AgAlAs2P2 (space group C2), Se substituting for As (Se_As), 1 in 8 by PBE+D3 → computed largest Eg near the Fermi energy 0.398 eV, computed E_gap (HOMO-LUMO) 0.000 eV
CuPt-ordered Ga2AsSb (space group R3m), neutral As-on-Sb antisite, 28-atom cell, from the pure elements by DFT (PBE) → defect formation enthalpy ΔHf -0.44 eV
OsSbSe (space group P21/c) by HSE06 hybrid DFT → computed bandgap energy 1.83 eV
PbZnSSe (space group P3m1), Al substituting for Pb (Al_Pb) (3-fold site), 12.5% Al by PBEsol+D3(BJ) (remark: doubtful: the moment doesn't fit the electron count, so bands are partly filled on this k-mesh) → total spin moment per cell 0.647 μB, largest local magnetic moment (spin contribution) 0.066 μB
TaSe4 (space group P4/mcc) by PET-MAD-S 1.6 (machine-learned potential) → V/N 23.0 A^3/atom
RhPtAl2 (space group P4/mmm) by DFT (PBE) → unit-cell parameter a 3.122 Å, lattice parameter c 5.804 Å, density ρ 10.33 g/cc, average nearest-neighbour interatomic distance 2.632 Å, shortest interatomic distance 2.621 Å
CoNiCu2 (space group Cm), Ir substituting for Co (next to 2 Co, 5 Cu and 5 Ni), 1 in 6 by DFT-LDA (remark: doubtful) → total spin moment per cell 11.05 μB
TiHfCN (space group R3m), neutral N vacancy defect (Vac_N), 28-atom cell, from the pure elements by PET-MAD-S 1.6 (machine-learned potential) → defect formation enthalpy ΔHf 3.51 eV
MoWS2Te2, 2D sheet by PBE0@PBE → computed bandgap energy 2.24 eV
indium scandium oxide (InScO3) (space group C2/m), (100) surface plane, 11.5 Å film by AM05 (remark: doubtful: it includes the strain energy of another functional's geometry) → surface energy 0.87 J m⁻²
WSSe (space group P-6m2), neutral S vacancy defect (Vac_S) (site 1 of 2), 48-atom cell by GFN1-xTB (tight binding) (remark: doubtful: it relaxed to a cell whose proportions differ from the given one's by over 8%) → computed largest Eg near the Fermi energy 0.253 eV, computed E_gap (HOMO-LUMO) 0.253 eV; vs measured: WSSe (P3m1): optical gap 1.89 eV (film, 1 layer, 4 K, reflectance contrast and photoluminescence)
SbGaSe2Te (space group R3m), sheet, 1 layer by PBE+D3(BJ) → cleavage energy Ecl 0.47 J m⁻²